{"compound": "ZrNbPd2Ga2", "space_group": "Pm", "method": "HISS", "volume [Å³ per atom]": 16.1}
{"compound": "Pb2CdS2Se", "space_group": "Cm", "system": "+3% biaxial strain in the (001) plane", "method": "SevenNet-l3i5 (machine-learned potential)", "volume [Å³ per atom]": 28.1}
{"compound": "ordered In0.5Al0.5P0.25Sb0.75", "space_group": "R3m", "system": "-2% biaxial strain in the (0001) plane", "method": "r²SCAN", "volume [Å³ per atom]": 28.9}
{"compound": "ordered Al0.5InGa0.5O3", "space_group": "P-6m2", "method": "PET-OMat-S (machine-learned potential)", "volume [Å³ per atom]": 11.6}
{"compound": "GaMnSi", "space_group": "I4/mmm", "method": "GGA-PBEsol", "volume [Å³ per atom]": 13.2}
{"compound": "CaMg2Sb2", "space_group": "P-3m1", "method": "LDA", "volume [Å³ per atom]": 27.1, "lab value": "volume = 28.51 Å³/atom (diffraction)"}
{"compound": "As2In2K2O", "space_group": "C2/m", "method": "SevenNet-l3i5+D3(BJ) (machine-learned potential)", "volume [Å³ per atom]": 25.0}
{"compound": "V3In", "space_group": "Cmmm", "method": "r²SCAN", "volume [Å³ per atom]": 15.4}
{"compound": "Co4NbRh", "space_group": "F-43m", "method": "HSE06", "volume [Å³ per atom]": 12.9}
{"compound": "TlAlSSe", "space_group": "Pm", "method": "vdW-DF-cx", "volume [Å³ per atom]": 26.8}
{"compound": "AgAl5Y3", "space_group": "P-62m", "method": "r²SCAN", "volume [Å³ per atom]": 21.0}
{"compound": "Hf2Pt3Zn3Zr", "space_group": "Amm2", "method": "r²SCAN", "volume [Å³ per atom]": 17.2}
{"compound": "ordered Ba0.5Ca0.5ZnSn", "space_group": "P-3m1", "method": "GGA-PBEsol", "volume [Å³ per atom]": 26.3}
{"compound": "Cu3Pt", "space_group": "R-3m", "method": "GGA-PBEsol", "volume [Å³ per atom]": 12.5}
{"compound": "AsHf4N2S", "space_group": "P-6m2", "method": "GGA-PBEsol", "volume [Å³ per atom]": 14.4}
{"compound": "Ba2LaTaO6", "space_group": "R-3", "system": "-2% biaxial strain in the (0001) plane", "method": "GGA-PBEsol", "volume [Å³ per atom]": 15.6}
{"compound": "2H-CuO2Y", "space_group": "P63/mmc", "method": "AM05", "volume [Å³ per atom]": 15.3}
{"compound": "MoPt2-type Ni2V", "system": "+2% uniaxial strain along [001]", "method": "HSE06", "volume [Å³ per atom]": 11.1, "lab value": "unstrained Ni2V (Immm): volume = 11.57 Å³/atom (diffraction)"}
{"compound": "InB4P3As2", "space_group": "R3m", "system": "at 6 GPa", "method": "GGA-PBEsol", "volume [Å³ per atom]": 13.9}
{"compound": "Ir2Ni", "space_group": "P-3m1", "system": "+2% uniaxial strain along [11-20]", "method": "LDA", "volume [Å³ per atom]": 12.9}
{"compound": "YZn2", "space_group": "Imma", "method": "HSE06", "volume [Å³ per atom]": 20.3}
{"compound": "cuprite (copper(I) oxide)", "method": "GGA-PBEsol", "volume [Å³ per atom]": 12.5, "lab value": "volume = 12.96 Å³/atom (diffraction)"}
{"compound": "LaYPd4Al2", "space_group": "P-6m2", "method": "r²SCAN", "volume [Å³ per atom]": 19.7}
{"compound": "Au2CuZn4", "space_group": "R-3m", "method": "r²SCAN+SOC", "volume [Å³ per atom]": 15.7}